Calculations on Sr2ScRuO6 (strontium scandium ruthenium oxide) in C2/m with r²SCAN yield a calculated direct band gap of 1.04 eV. With GGA-PBE, we obtain for Mg3NF3 in Pm-3m a calculated direct band gap of 3.59 eV. With r²SCAN, we obtain for TlYI4 (thallium yttrium iodide) in C2/c a calculated direct band gap of 3.27 eV. Calculations on SrZnOS in P6_3mc with HSE yield a calculated direct band gap of 3.82 eV. With HSE, we obtain for Hg4AsSeI in R3m a calculated direct band gap of 1.80 eV. Calculations on CdInBr3 (cadmium indium bromide) in Pnma with HSE yield a calculated direct band gap of 2.91 eV. Calculations on Ca4MgSb4 in Cmce with HSE yield a calculated direct band gap of 0.51 eV. Calculations on FeSbO3 in P2/c with r²SCAN yield a calculated direct band gap of 2.58 eV. With HSEsol, we obtain for Ca2SbCl in I4_1/amd a calculated direct band gap of 1.59 eV, a calculated SOC-corrected band gap of 1.56 eV, a mass density of 3.41 g/cm³ and an energy relative to competing phases of 79 meV per atom. Calculations on Lu9Al7O24 (lutetium aluminum oxide) in R-3c with HSE yield a calculated direct band gap of 5.77 eV and a mass density of 7.66 g/cm³. With HSE, we obtain for CsAuCl2 (cesium gold chloride) in Cccm a calculated direct band gap of 3.38 eV. With HSE, we obtain for KCuO2 (potassium copper oxide) in Cmcm a calculated direct band gap of 3.40 eV and a mass density of 3.18 g/cm³. Calculations on HBO2 in Cmc2_1 with HSE yield a calculated direct band gap of 9.77 eV. With HSE, we obtain for Ba2Cu2Cd2S5 (barium copper cadmium sulfide) in C2/m a calculated direct band gap of 2.16 eV, a mass density of 5.08 g/cm³ and an energy relative to competing phases of 11 meV per atom. In the lab, Ba2Cu2Cd2S5 (C2/m) shows a band gap of 2.21 eV (UV-vis diffuse reflectance). Calculations on Li2CrMoS4 (lithium chromium molybdenum sulfide) in P2/m with HSE yield a calculated direct band gap of 1.99 eV. With HSE, we obtain for SrBeNCl in Cmce a calculated direct band gap of 3.06 eV.